Calculations on PbCo2F6 (space group P-31m) with DFT-HSE06 yield a calculated maximum gap around the Fermi energy of 4.894 eV, a calculated energy gap between occupied and unoccupied states of 4.894 eV and a maximum spin magnetic moment on a single atom of 2.778 Bohr magnetons.

With DFT (LDA), we obtain for B3Si (space group Imma) a calculated maximum gap around the Fermi energy of 1.412 eV and a calculated energy gap between occupied and unoccupied states of 1.412 eV. In experiments on B3Si (Imma), the band gap is 2.0 eV (diffuse reflectance).

Calculations on ScIn3Al4N8 (space group P3m1) with DFT (LDA) yield a calculated maximum gap around the Fermi energy of 0.813 eV and a calculated energy gap between occupied and unoccupied states of 0.813 eV.

With MS-B86bl, we obtain for K_Ba (6-fold site) in Ba2Ca2PBiO (space group I4mm) (1/10 substitution) a calculated maximum gap around the Fermi energy of 0.694 eV and a calculated energy gap between occupied and unoccupied states of 0.000 eV.